Calculated properties

r2SCAN+rVV10 gives AlRh(BO3)2 [#148] a volume of 8.4 Å³/atom.

r2SCAN meta-GGA gives V3Co3Ni2Pt4 [I-4m2] a volume of 12.8 Å³/atom.

r2SCAN meta-GGA gives BaReO4 [I41/a] a volume of 17.0 Å³/atom.

r2SCAN meta-GGA predicts that ordered Cs0.5Na2.5P [#156] has a volume of 28.7 Å³/atom.

r2SCAN+D4 predicts that AlSi2O5(OH) [P1] has a volume of 12.0 Å³/atom.

r2SCAN+U predicts that NaFeO2 [#15] has a volume of 10.4 Å³/atom. Experiment gives NaFeO2 (Pna21) a volume of 13.60 Å³/atom (diffraction).

DFT (PBE) gives Fe3GeTe2 [#194] a volume of 20.3 Å³/atom.

r2SCAN meta-GGA predicts that BaCu2O3 [#65] has a volume of 14.9 Å³/atom.

DFT (PBE) gives Ti5P3 [#193] a volume of 14.5 Å³/atom.

DFT-LDA predicts that In2HfI6 [#162] has a volume of 38.3 Å³/atom.

HSE06 hybrid DFT gives SrPdO2 [#123] a volume of 14.1 Å³/atom.

r2SCAN+rVV10 predicts that K3VSe4 [#62] has a volume of 30.1 Å³/atom.